Computed values

ZnCl2 (space group R-3m), sheet, 2 layers by rev-vdW-DF2 -> ionization energy 7.9 eV
1T-HfS2 (space group P-3m1), sheet, 2 layers by optB88-vdW -> ionization energy 6.7 eV
rock salt BaS, (110) slab, 20.2 Å thick film by HSE06 -> ionization energy 4.4 eV; vs measured: BaS (cubic, Fm-3m): ionisation energy 4.9 eV (298 K, photoelectric threshold)
Nb$_{2}$O$_{5}$ (space group Pmmn, no. 59), (010) slab, 12.9 Å thick film by BLYP -> ionization energy 5.6 eV; vs measured: Nb2O5 (phase not stated): ionisation energy 7.79 eV
α-cristobalite SiO2 (space group P41212), (001) surface, 8.8 Å film by PBEsol -> ionization energy 8.1 eV; vs measured: SiO2 (amorphous): ionisation energy 9.4 eV
InAl$_{4}$P$_{3}$As$_{2}$ (space group Imm2, no. 44), (100) slab, 8.0 Å thick film by r2SCAN -> ionization energy 5.6 eV
CsNa$_{2}$BO$_{3}$, film with its surfaces parallel to the (100) planes, thickness ≈ 9 Å by RPBE -> ionization energy 3.8 eV
Hf$_{2}$ZrS$_{3}$Se$_{3}$ (space group Cm, no. 8), nanosheet, thickness of 2 layers by LDA -> ionization energy 5.9 eV
TiO$_{2}$ (space group Pnma, no. 62), (001) slab, 13.5 Å thick film by optB88-vdW -> ionization energy 6.6 eV; vs measured: TiO2 (P42/mnm): ionisation energy 7.36 eV (single crystal, (001) face, photoelectron spectroscopy)
chalcopyrite AgGaS$_{2}$ (space group I$\bar{4}$2d, no. 122), (110) slab, 4.1 Å thick film by r2SCAN+D4 -> ionization energy 6.5 eV
polar orthorhombic ZrO$_{2}$, (100) slab, 7.9 Å thick film by PBEsol -> ionization energy 7.3 eV
LiInO2 (space group I41/amd), (001) surface, 4.6 Å film by PBEsol -> ionization energy 5.4 eV
CoF$_{3}$ (space group R$\bar{3}$c, no. 167), (10$\bar{1}$0) slab, 7.4 Å thick film by PBE (remark: not the ground state) -> ionization energy 7.9 eV
α-PbO2-type GeO2 (space group Pbcn), (010) surface, 13.5 Å film by WC -> ionization energy 7.6 eV
ordered Cd$_{0.5}$Zn$_{0.5}$Se (space group R3m, no. 160), (11$\bar{2}$0) slab, 6.2 Å thick film by HSE06@PBE -> ionization energy 6.2 eV
SnBiSbTe4 (space group R3m), sheet, 2 layers by r2SCAN (remark: doubtful) -> ionization energy 4.9 eV